compound	symmetry	system	functional	remark	volume [A^3/atom]	measured
Ti₂Rh	I4/mmm, tetragonal	-0.5% biaxial strain in the (100) plane	r²SCAN+D3(BJ)-ATM	-	15.0	-
TaNb₂Au₆Al₃	Cmmm, orthorhombic	-	SOGGA	-	16.2	-
AlFeO₃	Amm2, orthorhombic	-	mBEEF	not the ground state; doubtful	10.8	AlFeO3 (Pna21): volume = 9.82 Å³/atom (30 K, diffraction)
In₆NP₄As	R3, rhombohedral	+1% biaxial strain in the (0001) plane	r²SCAN+rVV10	-	24.1	-
CsCaP	P4/nmm, tetragonal	at 2 GPa	DFT-r2SCAN	-	32.5	-
Li₂AuSi	F4̄3m, cubic	-	CHGNet 0.3.0 (machine-learned potential)	-	14.3	-
ordered GaP₀.₂As₀.₆Sb₀.₂	Imm2, orthorhombic	-	r²SCAN+D3(BJ)-ATM	-	23.1	-
ordered BaSe₁.₅S₀.₅	P1, triclinic	-	mBEEF	-	33.6	-
Ta₂O₅ (ditantalum pentoxide)	Cmmm, orthorhombic	at 6 GPa	vdW-DF2	-	14.2	Ta2O5 (Pmmm) at ambient pressure: volume = 12.73 Å³/atom (diffraction)
MgCd4S5	I-4	-	r²SCAN+D4	-	24.5	-
BaSnS₂	P2₁/m, monoclinic	-	DFT-PBEsol	-	28.2	BaSnS2 (P21/c): volume = 28.57 Å³/atom (diffraction)
Ag2AuTlTiS4	P-42m	-	DFT-PBEsol	-	24.4	-
Ga₄C₃	R3̄m, rhombohedral	-	DFT-PBEsol	-	12.2	-
MgBe₃Se₄	P4̄3m, cubic	-	DFT-PBEsol	-	19.1	-
MgSrCu₂	P6₃/mmc, hexagonal	-	DFT (LDA)	-	21.2	-
MgPt₅	Cmmm, orthorhombic	+0.75% uniaxial strain along [100]	EAM (force field)	-	15.5	-
Bi₂H₂ClI₃	P3m1, trigonal	-	DFT (LDA)	-	24.6	-
V₄SiC₂P	P6̄m2, hexagonal	-	DFT-r2SCAN	-	11.1	-
AlBN₂	R3m, rhombohedral	at 6 GPa	DFT (LDA)	-	7.8	-
Cu2HgSnSe2Te2	Fmm2	-	optB88-vdW	-	29.1	-
Sn2Ge7Si3	P3m1	-	r²SCAN+rVV10	-	23.9	-
Sc₂CdGa₃	P3m1, trigonal	-	DFT-HSE06	-	18.9	-
HfPt₂B₂	I4/mmm, tetragonal	-	BEEF-vdW	-	12.7	-
ordered Hg₀.₅Zn₀.₅Se₀.₅Te₀.₅	R3m, rhombohedral	-	DFT-HSE06	-	29.1	-